Calculated properties

[PET-OMat-S (machine-learned potential)] Ni2PtCuAl2 [P-4m2, #115]: average volume per atom = 15.5 A^3/atom
[WC] FeCoB2 [Pmc21, #26]: D(E) averaged from about 0.2 eV below to about 0.2 eV above E_F = 0.567 states/eV per atom, spin polarization near E_F = -64.75 %, largest atomic spin magnetic moment = 0.987 μB
[r2SCAN] SrGa2TiO6 [P4/mmm, #123]: density = 5.721 g/cc, avg. NN distance r_NN = 2.026 Å, cell length a = 3.765 Å, c = 7.594 Å, mean bond length between the Ga site and its 6 nearest neighbours = 1.902 Å
[PET-OMAD-S (machine-learned potential)] TaW2N3 [P-6m2, #187]: elastic constant C44 = 116.6 GPa
[RPBE] AgCuAl [Imm2, #44], at a pressure of 3 GPa: D(E) averaged from about 0.2 eV below to about 0.2 eV above E_F = 0.217 states/eV per atom, average electron speed at the Fermi level = 11.18 10⁵ m/s
[MACE-MPA-0 (machine-learned potential)] MgY2Te4 [P-6m2], -1% biaxial strain in the (0001) plane (remark: without LO-TO splitting): ω_max(Γ) = 246 cm⁻¹
[r²SCANh] GeSiO4 [Cmmm], on the lattice of TiSiO4: calculated E_g (direct) = 3.836 eV
[PET-MAD-S 1.6 (machine-learned potential)] PbCd3Te4 [R3m]: average volume per atom = 37.9 A^3/atom
[PBE+D3(BJ)] Bi2SSeTe [R3m, #160] (remark: doubtful: the gap is so narrow that the bands may be inverted): directionally averaged hole effective mass (harmonic mean) = 0.176 m0
[PET-OMAD-S (machine-learned potential)] hcp Cu, at a pressure of 6 GPa: lowest ω_opt(Γ) (< 0 if imaginary) = 110.4 cm⁻¹
[PBEsol] calcite-type InBO3 [R-3c, #167]: average volume per atom = 10.5 A^3/atom [experiment: volume 10.36 Å³/atom (296 K, diffraction)]
[PBEsol] FeRhPd2 [Fm-3m, #225]: net magnetic moment μ = 0.91 μB/atom
[LDA] 10H-ZnS, uniaxial [11-20] strain of -0.5%: average electron effective mass = 0.15 m0 [experiment: unstrained ZnS (phase not stated): electron mass 0.28 m_e (at Γ)]
[rev-vdW-DF2] Pb2Ge2SSeTe2 [Pm]: density = 6.719 g/cc, avg. NN distance r_NN = 2.787 Å, cell length a = 4.614 Å, cell parameter along the b axis = 4.164 Å, c = 12.06 Å, conventional unit cell angle β = 98.83 deg
[SevenNet-l3i5 (machine-learned potential)] MoMn3O8 [P2/m], +2% biaxial strain in the (001) plane: strain energy per atom = 4.956 meV/atom, average of the two in-plane principal stresses (tension taken as positive) = 3.854 GPa
[PET-OMat-S (machine-learned potential)] TlGaPAs [Pmm2]: formation enthalpy = -0.07 eV atom⁻¹
[PBE] HfMoN2 [P-6m2], -1% biaxial strain in the (0001) plane: calculated E_gap = 0.00 eV
[PBEsol] In3GaAl2N6 [Cm], +2.4% biaxial strain in the (001) plane: average volume per atom = 13.3 A^3/atom
[PBEsol] tetragonal BaFe2As2 (remark: doubtful): N(E_F) = 0.623 states/eV per atom
[non-SCC DFTB+LJ (tight binding)] BN [F-43m, #216] (remark: doubtful: it includes the strain energy of another functional's geometry): E − E(P63/mmc) = 387.2 meV/atom
[PET-OMat-S (machine-learned potential)] NiSnN2 [P3m1, #156]: elastic constant C44 = 16.70 GPa, Hill-averaged Poisson ratio = 0.390, v_L (polycrystal) = 5.436 km s⁻¹, speed of sound (shear waves, polycrystal) = 2.305 km s⁻¹, θ_D from elastic constants = 329.5 K
[PBE] Ta2O5 [I4/mmm, #139]: E − E(Pmmn) = 112.2 meV/atom
[GW (G0W0@PBE)] LaLuO3 [P3m1] (remark: doubtful: the result may have an error that comes from the set-up or the analysis): calculated E_g (direct) = 5.361 eV [experiment: LaLuO3 (Pnma): optical gap 5.6 eV (at an unstated temperature, on a single crystal)]
[PBE0@PBE] Zr2GeSiO8 [P-4m2, #115], +1.5% (100) biaxial strain: calculated E_gap = 7.07 eV